First-principles data

| Compound | Symmetry | System | experiment | Theory | Calculated band gap [eV] |
|---|---|---|---|---|---|
| In3AlN4 | R-3m | - | - | r2SCAN | 1.3 |
| fluorite-type CuAl2 | - | - | CuAl2 (CuAl2 type, I4/mcm): band gap = 0 eV (a metal, no gap) | r²SCAN+SOC | 0.0 |
| tetragonal Ca3 N3 P1 | #123 | at the lattice parameters of Ca3BN3 | - | r2SCAN | 0.0 |
| rhombohedral Ga2 Mg1 | #155 | - | - | HSE06 | 0.0 |
| monoclinic As1 F4 K1 | #5 | biaxially strained by +1.5% in the (001) plane, cell otherwise fixed | - | HSE06 | 6.3 |
| hexagonal Bi1 Sb1 Sc2 | #194 | (0001) biaxial strain, ε = +1.5% | - | WC | 0.0 |
| tetragonal Al1 Ni6 Zr1 | #123 | (110) biaxial strain, ε = +3% | - | PBEsol | 0.0 |
| tetragonal Se1 Ta2 | #129 | uniaxial strain ε = -1.6% along [110] | unstrained Se1 Ta2 (P4/nmm): band gap = 0 eV (a metal, no gap) | PBEsol | 0.0 |
| Ga2BiSbO8 | Immm | - | - | HISS+SOC | 3.2 |
| tetragonal Br2 Cs1 Rb1 | #123 | at the lattice parameters of CsRbCl2 | - | r2SCAN | 5.4 |
| orthorhombic C1 Cu1 La2 | #71 | at the lattice parameters of La2RuC | - | HSE06 | 0.0 |
| orthorhombic Hf2 Si2 Ta1 Zr1 | #42 | - | - | TM | 0.0 |
| hexagonal La1 Pt2 Zn3 | #191 | - | - | LDA | 0.0 |
| rhombohedral Mg1 Se1 | #160 | uniaxial strain ε = +1.6% along [1-100] | unstrained Mg1 Se1 (zinc blende, F-43m): band gap = 4.05 eV (300 K) | HSE06 | 3.6 |
| orthorhombic Mg1 Pd5 | #65 | - | - | HSE06 | 0.0 |
| orthorhombic Au1 C2 N3 | #63 | (001) biaxial strain, ε = -1.2% | - | r²SCAN+D3(BJ) | 2.4 |
| orthorhombic Pd2 Pt2 Zn1 | #71 | - | - | r2SCAN | 0.0 |
| orthorhombic Cs1 K2 O4 Rb1 Zn2 | #38 | - | - | AM05 | 2.0 |
| tetragonal Al2 Ga1 N3 | #119 | uniaxial strain ε = +1.6% along [100] | Al2 Ga1 N3 (alloy, P63mc): band gap = 4.87 eV (film, optical transmittance and reflectance) | PBEsol | 3.1 |
| tetragonal Hf1 N2 Zn1 | #141 | - | - | PBEsol | 1.0 |
| cubic F6 Hf1 Mn1 | #225 | - | - | HSE06 | 5.9 |
| CdI2-type SiS2 | - | uniaxial strain ε = -1% along [11-20] | - | mBJ | 2.2 |
| PbTiO3 | P21/m | -3% biaxial strain in the (100) plane | - | HSE06 | 4.0 |
| tetragonal Co2 Nb1 Ru1 | #123 | shear strain of +4.5% between the [001] and [110] directions | - | r2SCAN | 0.0 |